When Ba2ZnV2O8 [P21/c] is calculated with vdW-DF3-opt2, the cell parameter a is 7.873 Å, the lattice constant b is 16.119 Å, the lattice constant c is 6.171 Å and the lattice parameter β is 90.40 degrees. When K2O2 (Cmce) is measured, a = 6.736, b = 7.001, c = 6.479 Å (diffraction, on the paper's own axes). We ran PBE0 on K2O2 [Cmce, orthorhombic] and found that its cell parameter a is 6.718 Å, its lattice constant b is 6.981 Å and its lattice constant c is 6.486 Å. Experiment gives KB6 (Pm-3m) a = 4.232 Å (CaB6 type, 300 K, X-ray diffraction). We ran AM05 on KB6 [Pm-3m, cubic] and found that its cell parameter a is 4.204 Å. In experiments on YPO4 (I41/amd), a = 6.878, c = 6.036 Å (diffraction). We ran rev-vdW-DF2 on xenotime YPO4 and found that its cell parameter a is 6.911 Å and its lattice constant c is 6.047 Å. In the lab, Na3Sb (P63/mmc) shows a = 5.366 Å (Na3As type). When hexagonal Na3Sb [P63/mmc] is calculated with DFT (PBE), the cell parameter a is 5.370 Å and the lattice constant c is 9.552 Å. Measurements on Mo4Y2O15 (P21/c) find a = 6.811, b = 9.583, c = 10.512 Å (monoclinic, single crystal, 293 K, single-crystal X-ray diffraction, on the paper's own axes). We ran vdW-DF3-opt2 on Mo4Y2O15 [P21/c, monoclinic] and found that its cell parameter a is 6.782 Å, its lattice constant b is 9.630 Å, its lattice constant c is 10.550 Å and its lattice parameter β is 105.55 degrees. In the lab, Ag2KSbS4 (I-42m) shows a = 6.886, c = 8.438 Å (diffraction). When Ag2KSbS4 [I-42m, tetragonal] is calculated with r²SCAN+rVV10, the cell parameter a is 6.865 Å and the lattice constant c is 8.349 Å. We ran revPBE on AsSeI [P21/c, monoclinic] (remark: it relaxed far from the starting structure) and found that its cell parameter a is 12.792 Å, its lattice constant b is 5.052 Å, its lattice constant c is 17.529 Å and its lattice parameter β is 139.34 degrees. As measured, ZrC (Fm-3m) has a = 4.683 Å (NaCl type, 296 K). When rock-salt ZrC is calculated with vdW-DF3-opt2, the cell parameter a is 4.690 Å. In experiments on Ba4B11O20F (Cmc21), a = 18.811, b = 10.715, c = 8.603 Å (296 K, diffraction, on the paper's own axes). We ran DFT-LDA on Ba4B11O20F [Cmc21, orthorhombic] and found that its cell parameter a is 18.632 Å, its lattice constant b is 10.506 Å and its lattice constant c is 8.498 Å. When BiO4I (Pca21) is measured, a = 5.658, b = 11.039, c = 5.748 Å (296 K, diffraction, on the paper's own axes). We ran optB86b-vdW on BiO4I [Pca21, orthorhombic] and found that its cell parameter a is 5.643 Å, its lattice constant b is 11.053 Å and its lattice constant c is 5.721 Å. Measurements on BiOCl (P4/nmm) find a = 3.9, c = 7.38 Å (bismoclite, X-ray diffraction). When tetragonal BiOCl is calculated with LAK, the cell parameter a is 3.956 Å and the lattice constant c is 7.586 Å. When Cs2SO4 (Pnma) is measured, a = 6.26 Å (oP28, on the paper's own axes). We ran AM05 on Cs2SO4 [Pnma, orthorhombic] and found that its cell parameter a is 8.437 Å, its lattice constant b is 6.276 Å and its lattice constant c is 11.050 Å. Experimentally, Ti (P63/mmc) has a = 2.95, c = 4.69 Å (hcp, 298 K). We ran r²SCAN+rVV10 on alpha-Ti and found that its cell parameter a is 2.928 Å and its lattice constant c is 4.625 Å. As measured, IrHo (Pm-3m) has a = 3.383 Å (diffraction). We ran MS2 on IrHo [Pm-3m, cubic] and found that its cell parameter a is 3.360 Å. Experiment gives SrS (Fm-3m) a = 6.02 Å (298 K). We ran rev-vdW-DF2 on rock-salt SrS and found that its cell parameter a is 6.008 Å. Experimentally, NdTe2 (P4/nmm) has a = 4.413, c = 9.026 Å (diffraction). When NdTe2 [P4/nmm] is calculated with DFT-LDA, the cell parameter a is 4.407 Å and the lattice constant c is 8.938 Å. As measured, Cr2Ba3O8 (R-3m) has a = 5.757, c = 21.388 Å (diffraction). We ran DFT-LDA on Cr2Ba3O8 [R-3m, rhombohedral] and found that its cell parameter a is 5.600 Å and its lattice constant c is 21.019 Å. We ran PBE0 on Pt2B [P63/mmc, hexagonal] and found that its cell parameter a is 2.913 Å and its lattice constant c is 10.344 Å. When Pb3Y5 [P63/mcm, hexagonal] is calculated with DFT (PBE), the cell parameter a is 9.069 Å and the lattice constant c is 6.662 Å. As measured, BiNaCs2Cl6 (Fm-3m) has a = 10.843 Å (298 K, diffraction). We ran DFT (PBE) on double perovskite BiNaCs2Cl6 and found that its cell parameter a is 11.057 Å. When Na2Be4(B2O5)(BO3)2 [P1] is calculated with B3LYP, the cell parameter a is 8.858 Å, the lattice constant b is 12.887 Å, the lattice constant c is 15.294 Å, the angle between the b and c axes is 89.97 degrees, the lattice parameter β is 89.97 degrees and the lattice angle γ is 69.84 degrees. Experimentally, LiCsSO4 (Pnma) has a = 8.809, b = 5.449, c = 9.444 Å (diffraction, on the paper's own axes). We ran HSE06 hybrid DFT on LiCsSO4 [Pnma, orthorhombic] and found that its cell parameter a is 8.849 Å, its lattice constant b is 5.473 Å and its lattice constant c is 9.592 Å. Experiment gives Cs3Bi2Br9 (P-3m1) a = 7.967, c = 9.842 Å (layered vacancy-ordered perovskite, 300 K, powder XRD). We ran r2SCAN meta-GGA on Cs3Bi2Br9 [P-3m1] and found that its cell parameter a is 8.035 Å and its lattice constant c is 9.935 Å. In the lab, InCuTe2 (I-42d) shows a = 6.179, c = 12.36 Å (tetragonal). When chalcopyrite InCuTe2 is calculated with optB88-vdW, the cell parameter a is 6.285 Å and the lattice constant c is 12.620 Å. We ran rev-vdW-DF2 on Pb2O3 [P21/c] and found that its cell parameter a is 7.625 Å, its lattice constant b is 5.724 Å, its lattice constant c is 7.869 Å and its lattice parameter β is 112.87 degrees. In the lab, TiNiO3 (R-3) shows a = 5.044, c = 13.819 Å (ilmenite). We ran revTPSS on ilmenite-type TiNiO3 and found that its cell parameter a is 5.034 Å and its lattice constant c is 13.706 Å. Measurements on BaFeSi4O10 (P4/ncc) find a = 7.516, c = 16.077 Å (gillespite). When BaFeSi4O10 [P4/ncc] is calculated with vdW-DF-cx, the cell parameter a is 7.541 Å and the lattice constant c is 16.190 Å. Experiment gives KYTe2O6 (Pnma) a = 13.563, b = 5.991, c = 8.56 Å (298 K, diffraction, on the paper's own axes). When KYTe2O6 [Pnma, orthorhombic] is calculated with BLYP, the cell parameter a is 14.150 Å, the lattice constant b is 6.112 Å and the lattice constant c is 9.184 Å. As measured, FeB (Pnma) has a = 5.493 Å (polycrystal, XRD, on the paper's own axes). When beta-FeB [Pnma] is calculated with HSEsol, the cell parameter a is 5.552 Å, the lattice constant b is 2.944 Å and the lattice constant c is 4.168 Å. When RuO2 (Pa-3) is measured, a = 4.859 Å (time-of-flight neutron powder diffraction). When modified-fluorite RuO2 is calculated with rev-vdW-DF2, the cell parameter a is 4.852 Å. In experiments on Li3N (P6/mmm), a = 3.66, c = 3.88 Å (C32 type (approximately)). We ran vdW-DF3-opt2 on α-Li3N and found that its cell parameter a is 3.612 Å and its lattice constant c is 3.850 Å.